According to r2SCAN, LuTiFeCo (space group F-43m) has a volume of 15.2 Å³ per atom.
According to r2SCAN, MnCrO2 (space group C2/c) has a volume of 10.6 Å³ per atom.
According to PBE, Rb2S3 (rubidium trisulfide) (space group Cmc21) has a volume of 32.2 Å³ per atom. In the lab, it shows a volume of 30.28 Å³/atom (diffraction).
At the r2SCAN level, Li2Hf3Os2In2 (space group I4/mmm) shows a volume of 18.5 Å³ per atom.
According to r²SCAN+rVV10, Ra2HgBi2 (space group Cmc21) has a volume of 42.0 Å³ per atom.
At the r²SCAN+rVV10 level, Rb2PaF7 (space group C2/c) shows a volume of 16.1 Å³ per atom. As measured, it has a volume of 16.35 Å³/atom (100 K, diffraction).
At the r²SCAN+rVV10 level, Rb2PtSe2 (space group Immm) shows a volume of 28.7 Å³ per atom.
At the r2SCAN level, ZrRhP (space group Pnma) shows a volume of 15.3 Å³ per atom.